[r2SCAN meta-GGA] tetragonal Al2CoFeIr2Ti2 in P-4m2: D(E) averaged from about 0.2 eV below to about 0.2 eV above E_F = 0.143 states/eV per atom, spin polarization around the Fermi energy = 94.22 %, largest local magnetic moment (spin contribution) = 1.303 Bohr magnetons
[HSE06+BSE] α-TeO2 in P41212, +3% biaxial strain in the (001) plane, other dimensions held: 50th-percentile optical transition energy = 5.607 eV
[PBEsol+DMFT] hexagonal CCo2Sc in P6_222, at p = 10 GPa: maximum PM-phase persistent d-shell moment = 0.189 Bohr magnetons, largest instantaneous d-shell magnetic moment = 1.414 Bohr magnetons, quasiparticle mass enhancement factor m*/m_b = 1.373
[HSEsol] rhombohedral AlCr2O6Sb in R3 (remark: without LO-TO splitting): highest phonon wavenumber at q = 0 (without LO–TO splitting) = 715 cm-1
[M06-SX] N in C2221: photon energy at which the absorption coefficient reaches 10 μm⁻¹ = 11.07 eV, optical reflectance for 589 nm light = 2.213 %, real part of the complex refractive index at 589 nm = 1.349, k at 589 nm = 0.000, real part of the complex refractive index at 193 nm = 1.411, k at 193 nm = 0.000 [measured: N2 (solid): refractive index = 1.22 (at 488 nm, 60 K)]
[r2SCAN meta-GGA] monoclinic Ba2GeS8SiSr2 in Pm: volume = 26.4 Å³ per atom
[r2SCAN meta-GGA] Au9AgIn2 in P4/mmm: volume = 18.1 Å³ per atom
[MACE-MPA-0 (machine-learned potential)] tetragonal FeIrNb2 in P4/mmm: bulk modulus B = 176 GPa
[r2SCAN meta-GGA] orthorhombic Al2MoTi3 in Cmmm, in the Ti3MoGa2 lattice: Debye temperature from elastic wave velocities = 474.6 K
[rev-vdW-DF2] monoclinic Ga2SSb2Se5 in Cm, -0.75% strain applied along the [001] axis: volume = 24.5 Å³ per atom
[r2SCAN meta-GGA] β-Li3O4Ta in C2/c, -3% strain applied along the [100] axis: volume = 9.2 Å³ per atom [measured: unstrained Li3O4Ta (C2/c): volume = 9.43 Å³/atom (293 K, diffraction)]
[SevenNet-l3i5 (machine-learned potential)] orthorhombic AgHfLaN in Cmcm: volume = 19.7 Å³ per atom